[LAK] monoclinic HfTiO4 (#7), (010)-oriented surface, 15.8 Å thick film (remark: doubtful: the cells may differ in a second way, such as a distortion that only some of them made, so their differences needn't come from the stated change): calculated E_gap = 3.7 eV; vs measured: HfTiO4 (orthorhombic, Pbcn): optical gap 3.42 eV (film, as deposited, indirect allowed transition, XPS Hf:Ti 0.48:0.52, optical absorption)
[DFT-LDA] monoclinic Hg2Zn3S2Te3 (#8), neutral missing sulfur atom (next to 1 Hg and 3 Zn), supercell size: 30 atoms, reference: pure elements (remark: doubtful: it includes the strain energy of another functional's geometry): E_f = 2.1 eV
[GGA-PBEsol] marcasite FeTe2 (Pnnm), (001) surface, 3.8 Å film (remark: doubtful): E_vac − EF = 4.6 eV
[GGA-PBEsol] dhcp Al (#194), neutral single vacancy (site 2 of 2), supercell of 48 atoms (remark: doubtful): electronic density of states near the Fermi level (within about 0.4 eV) = 0.427 states/eV per atom
[GGA-PBEsol] cubic PtBi2: cell parameter a = 6.722 Å, volumetric mass density = 13.40 g/cm3, mean NN distance = 2.777 Å, shortest interatomic distance = 2.777 Å; vs measured: a = 6.701 Å (diffraction), density 13.526 g/cm³ (pyrite, 298 K)
[WC] orthorhombic Hf2TiC3 (#71): electronic density of states near the Fermi level (within about 0.2 eV) = 0.146 states/eV per atom
[PET-OMat-S (machine-learned potential)] MnP-type PdGe (#62): atomic volume = 17 Å³/atom; vs measured: volume 15.75 Å³/atom (diffraction)
[BLYP] orthorhombic Ti2TaNbSi2Ge2 (#25) (remark: doubtful: it includes the strain energy of another functional's geometry): TiNbSiGe–TiTaSiGe mixing energy (Pmmn endmembers as reference) = -0.218 meV per atom
[GGA-PBEsol] alpha-Ga2O3 (#167), (0001)-oriented surface, 11.2 Å thick film: ionization potential = 6.9 eV
[DFT-LDA] trigonal TiSi3C4 (#156), (11-20)-oriented surface, 6.3 Å thick film: calculated E_gap = 1.0 eV
[MACE-MPA-0 (machine-learned potential)] β-Sn3N4, carbon incorporated on the nitrogen sublattice (site 2 of 2), 1/16 substitution: energy of substitution = 2.0 eV
[GGA-PBEsol] Ga4Te2SeS, germanium incorporated on the gallium sublattice (next to 1 Ga, 1 S and 2 Te) in a sheet, doped with 6.25% germanium: E_vac − EF = 4.1 eV
[GGA-PBEsol] Al4B2O (Cm): electronic density of states near the Fermi level (within about 0.4 eV) = 0.122 states/eV per atom, B6O–Al6O mixing energy (R-3m endmembers as reference) = 219.2 meV per atom
[DFT-LDA] orthorhombic Au3Cu3Sn2 (#38), neutral gold-on-copper antisite defect (11-fold site), supercell size: 32 atoms, reference: pure elements: E_f = -0.2 eV
[GGA-PBEsol] rhombohedral Sn4SeS7 (#160): volumetric mass density = 4.571 g/cm3, mean NN distance = 2.583 Å, cell parameter a = 7.396 Å, lattice parameter c = 17.90 Å, mean nearest-neighbour (NN) distance of sulfur for a coordination number of 3 = 2.577 Å, mean nearest-neighbour (NN) distance of selenium for a coordination number of 3 = 2.688 Å
[rSCAN] Cs2Se (Pnma), neutral H interstitial, 24-atom cell, Cs-rich (remark: doubtful: it includes the strain energy of another functional's geometry): E_f = 1.6 eV